DFT results

compound & space group & system & theory & remark & result & measured \\
\hline
WSTe & R3m, #160 & 2D sheet, 2 layers & r2SCAN+D3(BJ) & - & hole conductivity effective mass (directional harmonic mean) 0.478 m_e & - \\
Ta3WMo & C2/m, #12 & - & r2SCAN+SOC & doubtful: it includes the strain energy of another functional's geometry & formation energy from the elements -0.14 eV per atom & - \\
NbVO5 & P21/m & - & DFT (r2SCAN) & - & me* 2.10 m_e & - \\
CuHfNS & R-3m, #166 & (11-20) surface, 3.6 Å film & DFT (PBEsol) & - & surface formation energy 1.17 J m-2 & - \\
HT-TiPtGe & - & - & DFT (PBEsol) & - & atomic volume 15.3 A^3/atom & - \\
Lu2Ni2In & - & (100) film, about 7 Å thick, with La for the outermost Lu & BEEF-vdW & - & E_vac − EF 2.76 eV & - \\
W2RuPt & I4/mmm, #139 & - & DFT (PBEsol) & - & D(E) averaged from about 0.4 eV below to about 0.4 eV above EF 0.502 states/eV per atom & - \\
CaMnOS & Cmc21 & (100) surface, 3.7 Å film & hybrid DFT (HSE06) & not the ground state; doubtful: the cells may differ in a second way, such as a distortion that only some of them made, so their differences needn't come from the stated change & calculated Eg 2.64 eV & - \\
ordered LiAl0.25Ga0.75Se2 & I-4m2, #119 & - & DFT (PBEsol) & - & mixing energy relative to LiGaSe2 and LiAlSe2 in the P-4m2 structure 0.477 meV atom⁻¹ & - \\
ε-Ag3Sn & Pmmn & (100) surface, 9.6 Å film & WC & doubtful: it includes the strain energy of another functional's geometry & surface formation energy 0.77 J m-2 & - \\
PbSn2S2Se & Cmc2_1, #36 & - & DFT (PBEsol) & - & lowest zone-center optical phonon frequency (negative if imaginary) 39.65 cm⁻¹ & - \\
HfAu2 & I4/mmm, #139 & neutral gold-on-hafnium antisite (AuHf), 27-atom cell & DFT (r2SCAN) & - & mean radial shift ⟨Δr⟩ of the defect's first neighbours (negative if inward) 0.035 Å; largest atomic shift in the host crystal 0.062 Å & - \\
La6In2Al & P-62m, #189 & (10-10) surface, 14.6 Å film & DFT (r2SCAN) & - & E_vac − EF 2.67 eV & - \\
LuCr4Al8 & I4/mmm, #139 & neutral hydrogen interstitial defect (H(i)), 26-atom cell, from the pure elements & mBEEF & doubtful: it includes the strain energy of another functional's geometry & formation energy -0.21 eV & - \\
La5B2N4O2 & P-1, #2 & neutral lanthanum-site vacancy (VLa) (6-fold site), 26-atom cell, from the pure elements & DFT (r2SCAN) & - & formation energy 2.61 eV & - \\
Zn3Ta2O8 & C2/c & Bi substituting for Zn (site 1 of 2), 1 in 6 & DFT (r2SCAN) & - & net magnetic moment of the simulation cell (spin only) 1 Bohr magnetons; maximum atom-resolved spin moment 0.168 Bohr magnetons & - \\
Ca2CrTaO6 & C2/m, #12 & neutral chromium-site vacancy (VCr), 40-atom cell & DD-RSH-CAM & not the ground state; doubtful: the result may owe much to the strain of another method's geometry & calculated largest eigenvalue gap in the neighborhood of the Fermi level 2.299 eV; calculated E_gap (HOMO-LUMO) 2.299 eV & - \\
AlB2-type titanium diboride & - & oxygen incorporated on the boron sublattice (OB), 1 in 16 & SevenNet-l3i5 (machine-learned potential) & - & substitution energy E_sub 2.13 eV & - \\
TaNbMo6 & P4/mmm & W substituting for Nb, 1 in 4 & r2SCAN+rVV10 & - & substitution energy E_sub 0.26 eV & - \\
Sb4As2SeS2 & C2/m & - & DFT (LDA) & - & D(E) averaged from about 0.4 eV below to about 0.4 eV above EF 0.209 states/eV per atom & - \\
Cs4CdFeF8 & Cmmm & - & DFT (LDA) & doubtful: it includes the strain energy of another functional's geometry & formation energy from the elements -2.61 eV per atom & - \\
InGa2Al4N7 & R3m & Se substituting for N (site 5 of 7), 1 in 21 & r2SCAN+D3(BJ)-ATM & - & substitution energy E_sub 3.96 eV & - \\
ordered W0.5Mo0.5S1.5Se0.5 & P-6m2, #187 & vanadium incorporated on the tungsten sublattice (site 2 of 2), 1 in 6 & MACE-MPA-0+D3(BJ) (machine-learned potential) & - & substitution energy E_sub 0.04 eV & - \\
Cs2NbCl4I2 & I4/mmm & - & OFR2 & - & D(E) averaged from about 0.2 eV below to about 0.2 eV above EF 1.203 states/eV per atom & - \\
Sr2Cu3S3O2 & Imm2, #44 & - & MACE-MPA-0 (machine-learned potential) & - & atomic volume 17.8 A^3/atom & - \\
Pd3Bi & Pmma, #51 & - & PBEsol+DMFT & - & long-time d-shell moment in the paramagnet (maximum over sites) 0.019 Bohr magnetons; largest unscreened (instantaneous) d-shell local moment 0.652 Bohr magnetons & - \\
Ta3PbS6 & P6_3/mcm, #193 & neutral tantalum-site vacancy (VTa) (site 2 of 2), 40-atom cell & DFT (r2SCAN) & - & D(E) averaged from about 0.4 eV below to about 0.4 eV above EF 0.309 states/eV per atom & - \\
AuAgSn2 & P21/m & (001) surface, 7.0 Å film & DFT (r2SCAN) & - & mean distance to the closest neighbouring atom 2.816 Å; extent of the slab's atomic coordinates along the surface normal 5.482 Å; shortest interatomic distance d_min 2.774 Å & - \\
MnPd2In & Fm-3m & - & DFT (r2SCAN) & - & a-axis length 6.376 Å & a = 6.373 Å (polycrystal, X-ray diffraction) \\
MnGa2SbO8 & Cmmm & Si substituting for Ga, 1 in 4 & r2SCAN+rVV10 & doubtful: the average over energy may be far from the value at the Fermi level itself, and can even change the other way & D(E) averaged from about 0.4 eV below to about 0.4 eV above EF 0.192 states/eV per atom & - \\
IGZO (InGaZnO4) & R3m, #160 & rhodium incorporated on the indium sublattice (RhIn), 1 in 4 & DD-r2SCANH & - & calculated largest eigenvalue gap in the neighborhood of the Fermi level 3.423 eV; calculated E_gap (HOMO-LUMO) 3.423 eV & undoped InGaZnO4 (R-3m): band gap 3.5 eV (single crystal) \\
TaPd2 & I4/mmm, #139 & - & optPBE-vdW & - & atomic volume 16.3 A^3/atom & TaPd2 (Immm): volume 15.36 Å³/atom (diffraction) \\